Computed values

Formula & Space group & Functional & Remark & Result & measured \\
\hline
Ru₂SrGe₂B & No. 123 & r2SCAN & - & per-atom electron population of the occupied B(2p) states 2.2; centre of gravity of the occupied B 2p states with respect to the Fermi energy -4.54 eV & - \\
NiLaO₃ & No. 167 & r2SCAN & - & magnetic ordering (Curie) temperature 407 K; magnetic transition temperature (MFA) 733 K; paramagnetic Curie temperature θp 733 K; spin wave (SW) bandwidth WSW 1030 meV & Curie-Weiss temperature = -1780 K (perovskite, metallic, weakly temperature-dependent susceptibility) \\
Ga₂InCo & No. 63 & r2SCAN & - & Co 3d projected DOS at the Fermi level (states/eV per Co atom) 0.68; In 5s projected DOS at the Fermi level (states/eV per In atom) 0.056; In 5p projected DOS at the Fermi level (states/eV per In atom) 0.13; Ga 4s projected DOS at the Fermi level (states/eV per Ga atom) 0.030; Ga 4p projected DOS at the Fermi level (states/eV per Ga atom) 0.24 & - \\
PaVCl6 & C2/m & HSE06 & - & largest unsigned sphere-projected magnetic moment among vanadium sites 2.47 μ_B; largest unsigned sphere-projected magnetic moment among protactinium sites 0.94 μ_B & - \\
Zn₄CuZr₅ & No. 123 & r2SCAN & - & plasma frequency ωp 2.56 eV; rms band velocity at the Fermi level 2.61 ×10⁵ m/s; figure of merit ρ0λ 21.6 ×10⁻¹⁶ Ω m²; lowest Drude plasma frequency 2.11 eV; plasma frequency along the direction where it is highest 2.76 eV; ρλ product along the best axis 18.2 ×10⁻¹⁶ Ω m² & - \\
C₈H₅F & No. 14 & HSE06 & - & theoretical band gap 4.51 eV & - \\
Pm4N2S3 & C2/m & r2SCAN & - & Pm–N nearest-neighbor distance 2.22 Å; Pm–S nearest-neighbor distance 2.81 Å & - \\
Pd₂Rh₄Sc₂B & No. 139 & r2SCAN & - & Sc atomic magnetic moment μ(Sc) -0.04 μ_B; Rh atomic magnetic moment μ(Rh) 0.23 μ_B; Pd atomic magnetic moment μ(Pd) 0.14 μ_B & - \\
VCoRb₂S₄ & No. 70 & r2SCAN+rVV10 shifted to the HSE06 gap & - & refractive index along the a axis at 589 nm 2.52; refractive index along the b axis at 589 nm 2.24; nc(589 nm) 2.14 & - \\
EuCa₃I₈ & No. 166 & r2SCAN+rVV10 & - & ΔHf -1.84 eV atom⁻¹ & - \\
UCaLi₂Se₄ & No. 10 & r2SCAN & - & ΔHf -1.71 eV atom⁻¹ & - \\
RhIrZnSi & F-43m & r2SCAN & - & per-atom electron population of the occupied Rh(4d) states 8.6; centre of gravity of the occupied Rh 4d states with respect to the Fermi energy -3.67 eV; per-atom electron population of the occupied Ir(5d) states 8.3; centre of gravity of the occupied Ir 5d states with respect to the Fermi energy -3.95 eV; per-atom electron population of the occupied Zn(3d) states 10; centre of gravity of the occupied Zn 3d states with respect to the Fermi energy -8.21 eV & - \\
Au₈Mg₂Sc & No. 12 & r2SCAN & - & average volume per atom 17.6 A^3/atom & - \\
La6AlSn & P4/mmm & r2SCAN & - & La–Al nearest-neighbor distance 3.53 Å; nearest-neighbour spacing d(La–La) 3.53 Å; La–Sn nearest-neighbor distance 3.55 Å & - \\
Sn₅As₄S & No. 139 & r2SCAN & - & theoretical band gap 0.00 eV & - \\
Ga₃AgLa₂ & No. 69 & r2SCAN & - & ratio of absorption cross-section to particle volume for a small sphere suspended in water at wavelengths of 400 to 700 nm 19 μm²/μm³; ratio of absorption cross-section to particle volume for a small sphere suspended in water at wavelengths of 700 to 1350 nm 7.1 μm²/μm³ & - \\
RhNiAcO₆ & No. 149 & r2SCAN+U & - & net magnetization 0.00 Bohr magnetons per atom & - \\
Y3AgAl3Si2 & P-62m & r2SCAN & - & C11 138 GPa; C12 65.9 GPa; C13 59.3 GPa; C33 171 GPa; C44 80.6 GPa & - \\
NpCuTl₂Cl₈ & No. 10 & r2SCAN+rVV10 & - & average volume per atom 28.9 A^3/atom & - \\
CsNa3Sr4Cl12 & Im-3 & r2SCAN with spin–orbit coupling & - & valence-band spin splitting 0.00 meV; spin-splitting parameter α of the valence band 0.00 eV Å; spin splitting ΔCB 0.00 meV; conduction-band spin-splitting coefficient α 0.00 eV Å & - \\
Ca₅Sb₂ & No. 15 & r2SCAN+rVV10 & metallic, and in good metals electrons carry most of the heat & Pugh ratio (K/G) 1.89; longitudinal elastic wave velocity (vl) 4.05 km s⁻¹; speed of sound (transverse waves) 2.26 km s⁻¹; Debye sound velocity vD 2.51 km s⁻¹; Debye characteristic temperature 232 K; minimum phonon thermal conductivity 0.46 W m⁻¹ K⁻¹ & - \\
Pa₂Cs₃Se₅F₂ & No. 139 & r2SCAN+rVV10 & - & theoretical energy gap including spin-orbit interaction 0.00 eV & - \\
Pd₂NiB & No. 51 & r2SCAN & - & ratio of absorption cross-section to particle volume for a small sphere suspended in water at wavelengths of 400 to 700 nm 17 μm²/μm³; ratio of absorption cross-section to particle volume for a small sphere suspended in water at wavelengths of 700 to 1350 nm 4.3 μm²/μm³ & - \\
C₃H₆AuIN₂S & No. 14 & r2SCAN+rVV10 & - & average volume per atom 12.8 A^3/atom & volume = 13.27 Å³/atom (173 K, diffraction) \\
AlAuPd₁₄ & No. 38 & r2SCAN & - & total spin moment (SOC included) 2.67 μB per formula unit & - \\
Ag2Br2F & Pnma & r2SCAN & - & Fermi-level density of states 0.67 per eV per atom & - \\
ZrCuBa₂Se₅ & No. 36 & r2SCAN+rVV10 & - & average QTAIM charge of Ba 1.43 e; average QTAIM charge of Cu 0.43 e; average QTAIM charge of Zr 2.05 e; average QTAIM charge of Se -1.07 e & - \\
RhCa₄Sr & No. 71 & r2SCAN & - & ΔHf -0.17 eV atom⁻¹ & - \\
C₅H₇BClNO₂ & No. 7 & r2SCAN+rVV10 & - & boron electric field gradient (Vzz) 2.99 ×10²¹ V/m²; asymmetry parameter η of the B EFG tensor 0.19; magnitude of e²qQ/h at the B site 2.93 MHz; highest nuclear quadrupole resonance frequency of boron 1.47 MHz; nitrogen electric field gradient (Vzz) 1.64 ×10²¹ V/m²; asymmetry parameter η of the N EFG tensor 0.28 & - \\
V3Ru4Cu & R-3m & r2SCAN & - & V–Ru nearest-neighbor distance 2.46 Å; Ru–Cu nearest-neighbor distance 2.61 Å & - \\
V₄CuSe₈ & No. 216 & r2SCAN & - & Cu–Se nearest-neighbor distance 2.37 Å; V–Se nearest-neighbor distance 2.45 Å & - \\
TeSe₂ & No. 164 & r2SCAN+rVV10 & - & pressure coefficient of the band gap dE_g/dP -148 meV/GPa; theoretical volume deformation potential of the band gap aV 3.86 eV; theoretical direct band gap deformation potential ∂Eg,dir/∂ln V 3.86 eV; bulk modulus (K) 26.1 GPa & - \\